Formula & Space group & Case & Theory & Remark & Formation energy from the elements [eV/atom] & experiment \\
\hline
39R-carborundum & - & - & PBE+D3 & doubtful: it includes the strain energy of another functional's geometry & -0.30 & SiC (cubic, beta, F-43m): formation enthalpy -65.3 kJ/mol (298.15 K) \\
N$_3$Ti$_2$Zr & P$\bar{3}$m1, #164 & ordered, space group P$\bar{3}$m1, 17% unlike pairs & PET-OMat-S (machine-learned potential) & - & -1.75 & - \\
C$_3$GePb$_4$ & P3m1, #156 & - & LDA & doubtful: it includes the strain energy of another functional's geometry & 1.33 & - \\
In$_4$SSe$_2$Te & P3m1, #156 & - & MACE-MPA-0+D3(BJ) (machine-learned potential) & - & -0.45 & - \\
Heusler Co$_2$GeMn & - & - & PBEsol & - & -0.26 & formation enthalpy -126.4 kJ/mol, or -0.3275 eV/atom (powder, 298 K, high-temperature direct synthesis calorimetry) \\
AlBN$_2$ & P$\bar{6}$m2, #187 & - & PET-MAD-S 1.6 (machine-learned potential) & doubtful: it includes the strain energy of another functional's geometry & -0.55 & - \\
AlIInP & P4mm, #99 & - & LDA & - & -0.14 & - \\
CrF$_3$Na & Cmcm, #63 & - & PBE & - & -2.38 & - \\
As$_2$Ga$_3$P & Pmn2$_1$, #31 & - & PBEsol & - & -0.34 & - \\
alpha-Ga$_4$GeO$_8$ & C2/m, #12 & - & PBE+D3(BJ) & - & -1.85 & - \\
Ga$_8$NaZn & C2/m, #12 & - & LDA & doubtful: it includes the strain energy of another functional's geometry & -0.01 & - \\
ilmenite-type sodium metaniobate & R$\bar{3}$, #148 & - & PBEsol & - & -2.58 & NaNbO3 (Pbcm): formation enthalpy -2.7277 eV/atom (298 K) \\
Bi$_4$GeSnTe$_8$ & C2/m, #12 & - & rVV10 & - & -0.22 & - \\
PdPt$_2$RuSi$_4$ & Pm, #6 & - & SCAN & doubtful: it includes the strain energy of another functional's geometry & -0.77 & - \\
Mg$_3$SSe$_2$ & P$\bar{6}$m2, #187 & - & PBE & - & -1.22 & - \\
palladium monoselenide (PdSe) & P6$_3$mc, #186 & - & PBEsol & - & -0.08 & - \\
perovskite NO$_2$SrTa & I4/mcm, #140 & - & MACE-MPA-0 (machine-learned potential) & - & -2.48 & - \\
InAlSn4C2 & P-6m2 & - & vdW-DF2 & doubtful: it includes the strain energy of another functional's geometry & 0.93 & - \\
C$_4$GePb$_5$ & Imm2, #44 & - & WC & doubtful: it includes the strain energy of another functional's geometry & 1.28 & - \\
PbSe$_8$Ta$_2$Zr & Cm, #8 & - & PBEsol & - & -0.61 & - \\
Cl$_5$INa$_6$ & Cmmm, #65 & - & PBE & doubtful: it includes the strain energy of another functional's geometry & -1.74 & - \\
BeTe$_3$ & P$\bar{4}$2$_1$m, #113 & - & vdW-DF2 & - & 0.36 & - \\
I$_6$NaPb$_2$Rb & P4/mmm, #123 & - & revPBE+D3(BJ) & doubtful: it includes the strain energy of another functional's geometry & -1.06 & - \\
VMnN & I-4m2 & - & MACE-MPA-0 (machine-learned potential) & - & -0.61 & - \\
F$_4$MnTl & P$\bar{4}$3m, #215 & - & PBEsol & - & -1.89 & - \\
Lu2ScAlO6 & P-6m2 & - & MACE-MPA-0 (machine-learned potential) & - & -3.60 & - \\
Hf2N2Te & P-3m1 & - & LDA & doubtful: it includes the strain energy of another functional's geometry & -1.68 & - \\
ordered Hg$_{0.5}$Zn$_{0.5}$Te & P3m1, #156 & - & r2SCAN & doubtful: it includes the strain energy of another functional's geometry & -0.35 & - \\
BiGe2SbSe5 & P3m1 & - & PET-OMat-S (machine-learned potential) & doubtful: it includes the strain energy of another functional's geometry & -0.26 & - \\
C$_3$Ge$_{13}$ & Cm, #8 & - & PBEsol & doubtful: it includes the strain energy of another functional's geometry & 0.44 & - \\
ordered Ge$_{0.75}$Si$_{0.25}$ & P$\bar{4}$m2, #115 & - & r2SCAN & doubtful: it includes the strain energy of another functional's geometry & 0.01 & - \\
MoNbTe$_4$ & P$\bar{6}$m2, #187 & - & PET-OMat-S (machine-learned potential) & doubtful: it includes the strain energy of another functional's geometry & -0.35 & - \\